DFT results

B3LYP predicts that NaCl-type NdN has a volume of 17.6 Å³ per atom. As measured, it has a volume of 16.87 Å³/atom (diffraction).
MS2 predicts that Heusler Ni2MnSn (Fm-3m) has a volume of 13.3 Å³ per atom. Experimentally, it has a volume of 13.85 Å³/atom (diffraction).
BLYP gives Pb7O4(BO3)Br3 (C2/c) (remark: it relaxed far from the starting structure) a volume of 25.6 Å³ per atom. Experiment gives Pb7O4(BO3)Br3 (C2/c) a volume of 21.17 Å³/atom (293 K, diffraction).
vdW-DF-cx gives L21 Cu2MnAl a volume of 12.6 Å³ per atom. When Cu2MnAl (Fm-3m) is measured, the volume is 13.17 Å³/atom (diffraction).